Computed values

Q: What does HSE06 give for Ca6Se4S in C2?
A: The volume is 27.5 Å³ per atom.

Q: What does SevenNet-0 (machine-learned potential) give for BiNbO4 in Cmc2_1?
A: The volume is 14.6 Å³ per atom.
In experiments on BiNbO4 (P-1), the volume is 13.55 Å³/atom (diffraction).

Q: What does PET-OMat-S+D3(BJ) (machine-learned potential) give for In3AlS6 in Cm (at 4 GPa) (remark: doubtful)?
A: The volume is 20.4 Å³ per atom.

Q: What does r2SCAN give for Sr4Zr3PbO12 in P-1?
A: The volume is 14.1 Å³ per atom.